Ta3V8Au (space group P3m1), Sc-on-Ta substitution (next to 3 Au, 1 Ta and 12 V), with 11.1% scandium; DFT (LDA); average DOS within approximately ±0.4 eV of the Fermi level: 1.051 states/eV per atom
ordered In0.25Ga0.5Al0.25P (space group I-4), Se-on-P substitution, 1/16 substitution; PET-OMat-S (machine-learned potential); substitution energy: -0.07 eV
Au12CuIn3 (space group Amm2), neutral antisite In on the Au sublattice (site 3 of 7), 32-atom supercell, elemental reference states; PET-OMAD-S (machine-learned potential); energy of formation: -0.17 eV
Rb2PdCl3I (space group Amm2), (110) surface, 10.3 Å film; sX-LDA; valence band maximum below the vacuum level: 6.14 eV
UPS (space group P4/nmm); PBEsol+SOC (remark: doubtful); net magnetic moment μ: 0.34 μB/atom; vs experiment: saturation moment per atom 0.3433 μB (single crystal, 20 K, vibrating-sample magnetometry)
La3IrNi2Sn3 (space group P31m), neutral Ir-on-La antisite, 27-atom cell, from the pure elements; DFT-PBEsol; energy of formation: 3.49 eV
VPd8 (space group I4/mmm), Au substituting for Pd (next to 10 Pd and 2 V), 1 in 24; DFT (r2SCAN); substitution energy: 0.06 eV
B11 TiAu (space group P4/nmm), Pb substituting for Au, 1 in 16; hybrid DFT (HSE06); average DOS within approximately ±0.4 eV of the Fermi level: 0.344 states/eV per atom
Sc2HfRu3 (space group P4/mmm), (101) face, slab thickness = 12.1 Å; hybrid DFT (HSE06) (remark: doubtful: it includes the strain energy of another functional's geometry); γ_surf: 2.47 J m⁻²
Sc5ZrN6 (space group C2/m), (010) face, slab thickness = 9.5 Å; hybrid DFT (HSE06); average DOS within approximately ±0.2 eV of the Fermi level: 0.164 states/eV per atom
ZrSiGe (space group Pm); DFT (LDA); theoretical bandgap energy: 0.00 eV
Zr4GaSnN2 (space group P-6m2), neutral antisite Ga on the Zr sublattice (site 1 of 2), 32-atom supercell, elemental reference states; DFT (r2SCAN) (remark: doubtful); energy of formation: 3.72 eV
Sc2MnPd9 (space group P4/mmm), neutral O interstitial, 24-atom supercell, elemental reference states; DFT (r2SCAN); energy of formation: -0.96 eV
VO2 (space group C2/m); DFT-PBEsol; bulk modulus B: 159 GPa; vs experiment: VO2 (monoclinic M1, P21/c): bulk modulus 213 GPa (300 K, high-pressure powder XRD)
ScBr3 (space group R-3); HSE06+D3; theoretical bandgap energy: 4.42 eV; vs experiment: optical gap 3.5 eV (p to d band edge, approximate, optical absorption)
Ta10CuPd (space group P-1); DFT-PBEsol; vL (polycrystal): 4.275 km s⁻¹; transverse elastic wave velocity in the polycrystal: 2.002 km s⁻¹; ΘD (elastic): 260.9 K